Calculated properties

Calculations on triclinic ordered Ge0.1875Si0.8125 (No. 1) with HSE yield a computed lowest direct bandgap of 1.42 eV and a computed band gap in the presence of spin-orbit coupling of 1.07 eV. Calculations on orthorhombic Ba1 Ga2 Se2 Te2 (No. 66) with HSE yield a computed lowest direct bandgap of 1.91 eV and a computed band gap in the presence of spin-orbit coupling of 1.68 eV. With HSE, we obtain for α-WO3 (No. 129) a computed lowest direct bandgap of 1.74 eV. In the lab, WO3 (P21/c) shows a smallest direct gap of 3.5 eV (direct optical gap, photoelectrochemical). With HSE, we obtain for orthorhombic B4 Hg1 O7 (No. 31) a computed lowest direct bandgap of 3.70 eV, a computed band gap in the presence of spin-orbit coupling of 3.54 eV, a D_calc of 6.00 g/cm³ and an E_hull (compound itself excluded from the hull) of 65 meV per atom. With r2SCAN+rVV10, we obtain for tetragonal Ag1 Ga1 Mg2 S4 (No. 121) a computed lowest direct bandgap of 2.72 eV. With r²SCAN, we obtain for Cu2RhO5 (C2/c) a computed lowest direct bandgap of 0.32 eV. With HSE, we obtain for monoclinic Bi3 La1 Te6 (No. 11) a computed lowest direct bandgap of 1.14 eV and a computed band gap in the presence of spin-orbit coupling of 0.26 eV. With HSE, we obtain for ZnIn2SnO6 (R3) a computed lowest direct bandgap of 3.00 eV and a computed band gap in the presence of spin-orbit coupling of 2.97 eV. Calculations on C3O6N8 (P21212) with HSE yield a computed lowest direct bandgap of 3.95 eV. With HSE, we obtain for monoclinic As4 Ba3 H2 O14 (No. 15) a computed lowest direct bandgap of 5.65 eV. With HSE, we obtain for skutterudite CoAs3 (No. 204) a computed lowest direct bandgap of 0.66 eV. In the lab, CoAs3 (Im-3) shows a band gap of 0.18 eV (skutterudite, polycrystal, hot-pressed, resistivity). Calculations on CaZn3O4 (Pm-3m) with HSE yield a computed lowest direct bandgap of 3.02 eV. With HSE, we obtain for monoclinic As1 Bi3 S3 (No. 11) a computed lowest direct bandgap of 0.86 eV and a computed band gap in the presence of spin-orbit coupling of 0.19 eV. With HSE, we obtain for triclinic Ge4 O10 Ti1 (No. 2) a computed lowest direct bandgap of 3.89 eV and a computed band gap in the presence of spin-orbit coupling of 3.73 eV. Calculations on monoclinic F5 Na2 Pd1 (No. 12) with HSE yield a computed lowest direct bandgap of 3.02 eV. Calculations on orthorhombic Ca1 N6 (No. 70) with HSE yield a computed lowest direct bandgap of 4.80 eV. With HSE06+D3, we obtain for orthorhombic Na2 Pd1 S2 (No. 36) a computed lowest direct bandgap of 2.68 eV, a computed band gap in the presence of spin-orbit coupling of 2.08 eV, a D_calc of 3.87 g/cm³ and an E_hull (compound itself excluded from the hull) of -33 meV per atom. With HSE, we obtain for monoclinic B2 Hf1 O5 (No. 14) a computed lowest direct bandgap of 6.42 eV and a computed band gap in the presence of spin-orbit coupling of 6.27 eV. Calculations on orthorhombic Ge1 Li2 Te3 (No. 36) with HSE yield a computed lowest direct bandgap of 1.84 eV and a computed band gap in the presence of spin-orbit coupling of 1.26 eV. Calculations on Pr2Zr2O7 pyrochlore with HSE (remark: 4f levels left out) yield a computed lowest direct bandgap of 5.39 eV and a computed band gap in the presence of spin-orbit coupling of 5.34 eV. With HSE, we obtain for tetragonal Ag2 Ba1 Ge1 S4 (No. 121) a computed lowest direct bandgap of 2.08 eV and a computed band gap in the presence of spin-orbit coupling of 1.64 eV. Measurements on Ag2 Ba1 Ge1 S4 (I-42m) find a band gap of 2.02 eV (tetragonal). With HSE, we obtain for orthorhombic O9 Te2 V2 (No. 43) a computed lowest direct bandgap of 3.50 eV and a computed band gap in the presence of spin-orbit coupling of 3.50 eV. In experiments on O9 Te2 V2 (Fdd2), the band gap is 2.0 eV (single crystal, absorption edge). Calculations on Ag2BeSiTe4 (I-4) with HSE yield a computed lowest direct bandgap of 1.85 eV and a computed band gap in the presence of spin-orbit coupling of 1.50 eV. With r2SCANh, we obtain for monoclinic Mg3 Se1 Te2 (No. 9) a computed lowest direct bandgap of 3.45 eV, a D_calc of 3.64 g/cm³ and an E_hull (compound itself excluded from the hull) of 13 meV per atom.